DFT results

Calculations on trigonal HgMg2Te3 [P3m1] with PBE+D4 yield an electron effective mass of 0.07 m_e. With DFT-PBEsol, we obtain for MnFe6Pt2Ni [P4mm] (remark: doubtful) a density of states within about 0.2 eV of the Fermi level of 0.879 states/eV per atom, a spin polarisation near the Fermi level of -24.58 % and a largest spin moment on one atom of 2.788 μB. Calculations on monoclinic AgCr3O2F6 [P2_1/c] with DFT-r2SCAN yield a largest spin moment on one atom of 2.880 μB. With DFT-r2SCAN, we obtain for orthorhombic zinc gallium sulfide [Ama2] (remark: doubtful: it includes the strain energy of another functional's geometry) an energy relative to the I-4 order of 20.09 meV/atom. Calculations on orthorhombic ordered W0.25Mo0.75S2 [Pmm2] with DFT (LDA) (remark: doubtful: it includes the strain energy of another functional's geometry) yield a formation energy of -1.14 eV/atom. Calculations on MgCd2Zn3O6 [P3m1] with DFT-PBE yield a formation energy of -1.46 eV/atom. With DFT-PBEsol, we obtain for monoclinic VPtTe4 [P2/m] (pressure: 8 GPa) a computed band gap of 0.00 eV. Calculations on orthorhombic indium(II) sulfide [Pnnm] (initial symmetry Pnnm) with DFT-r2SCAN (remark: doubtful: it relaxed to a cell whose proportions differ from the given one's by over 8%) yield a bulk modulus of 27 GPa. Calculations on tetragonal LaScAl2O6 [P4/mmm] with DFT-PBE yield a formation energy of -3.05 eV/atom. Calculations on orthorhombic CuBiSeCl2 [Cmcm] with HSEsol yield a computed band gap of 1.65 eV. In the lab, CuBiSeCl2 (Pnma) shows a band gap of 1.33 eV (powder, 300 K, diffuse reflectance). With r2SCAN+rVV10, we obtain for Zr3Mo3GaSn [R3] (at 9 GPa) a density of states within about 0.2 eV of the Fermi level of 0.981 states/eV per atom. With DFT-r2SCAN, we obtain for MgSb2O6 [P-421m] (remark: doubtful) a hole mass (harmonic mean over directions) of 5.617 m_e. With PET-OMAD-S (machine-learned potential), we obtain for a sheet of ordered Sb2S0.5SeTe1.5 a mean in-plane Young's modulus of the sheet of 45.66 N/m. Calculations on trigonal GaIn2BN4 [P3m1] with SCAN yield a hole mass (harmonic mean over directions) of 0.332 m_e. With DFT (LDA), we obtain for trigonal ordered MoS0.5SeTe0.5 [P3m1] ((0001)-plane biaxial strain: +0.8%) a volume of 20.0 Å³/atom. With DFT-r2SCAN, we obtain for tetragonal ThAsTe [P4/nmm] an elastic constant C33 of 114.5 GPa, an elastic constant C44 of 44.27 GPa, a Poisson's ratio (Hill average) of 0.290, a longitudinal speed of sound in a polycrystal of 3.845 km/s, a transverse speed of sound in a polycrystal of 2.092 km/s and an elastic Debye temperature of 229.5 K.